Calculated properties

Ti$_{3}$SrBa$_{2}$O$_{9}$ in P$\bar{3}$m1; DFT-PBEsol; heat of formation: -3.23 eV atom⁻¹
chalcopyrite BeGeP$_{2}$, -1.5% uniaxial strain along [001]; RPBE; strain energy E$_{s}$: 1.608 meV per atom; uniaxial stress (+ tensile, − compressive): -1.828 GPa
Ga3InN4 in R-3m, at 20 GPa; DFT-PBEsol; atomic volume: 9.4 Å³ per atom
AlGaCu$_{2}$O$_{4}$ in P$\bar{3}$m1, +1% uniaxial strain along [0001]; revPBE+D3(BJ); electron band mass: 0.53 m₀
V$_{2}$Ti in Fd$\bar{3}$m, -0.75% uniaxial strain along [111]; rev-vdW-DF2; D(E) averaged from about 0.2 eV below to about 0.2 eV above E$_{F}$: 2.682 states/eV per atom
Ti$_{2}$SrBaO$_{6}$ in P4/mmm, -0.8% uniaxial strain along [001]; rigid-ion Morse (force field); strain energy E$_{s}$: 0.387 meV per atom; uniaxial stress (+ tensile, − compressive): -1.238 GPa
AlScYN$_{3}$ in P3m1; DFT-PBE; Hill-averaged shear modulus G$_{H}$: 112.1 GPa; Young's modulus E in the Hill approximation: 281.1 GPa; elastic tensor component C$_{11}$: 350.8 GPa; elastic tensor component C$_{12}$: 125.5 GPa; elastic tensor component C$_{13}$: 86.70 GPa
SrCa$_{2}$P$_{2}$O$_{8}$ in R$\bar{3}$m, +3.6% uniaxial strain along [0001]; DFT-PBEsol (remark: doubtful); m$_{h}$* (harmonic average over directions): 1.657 m₀
PdCo in R$\bar{3}$m; optB88-vdW; D(E) averaged from about 0.2 eV below to about 0.2 eV above E$_{F}$: 1.159 states/eV per atom; mean Fermi speed: 3.368 10⁵ m/s; spin polarisation near the Fermi level: -77.07 %; largest local magnetic moment (spin contribution): 1.851 Bohr magnetons; vs experiment: Co0.5Pd0.5 (alloy, Fm-3m): ordered moment = 1.97 μB (for Co, magnetic diffuse neutron scattering)
BSb, two-dimensional crystal; LAK (remark: without LO-TO splitting); maximum zone-center phonon frequency (no LO-TO splitting): 725 1/cm
PbSnSeTe in P2$_{1}$/m, +1.2% biaxial strain in the (100) plane; DFT-PBEsol; ⟨σ$_{∥}$⟩ (tension positive): 1.026 GPa
ZrNb$_{2}$O$_{6}$ in Immm, -1.5% biaxial strain in the (001) plane; SevenNet-l3i5 (machine-learned potential); atomic volume: 10.8 Å³ per atom
GeSb$_{2}$Te$_{4}$ in R3m; r²SCAN+rVV10; calculated lowest direct bandgap: 0.184 eV
NbWTi2O8 in P2/m, +2% biaxial strain in the (010) plane; DFT-PBEsol; maximum distance from O to its first-shell neighbors: 2.047 Å; strain component in the direction normal to (010): -1.499 %
cubic SnCsBr$_{3}$, +2.4% biaxial strain in the (111) plane; GW (G0W0 from PBE); calculated lowest direct bandgap: 0.802 eV
Ta$_{2}$RbO$_{5}$ in Pmmn, on the lattice of RbV2O5; DFT (r2SCAN); avg. NN distance r$_{NN}$: 1.970 Å; average of the 5 shortest interatomic distances from the Ta site: 1.954 Å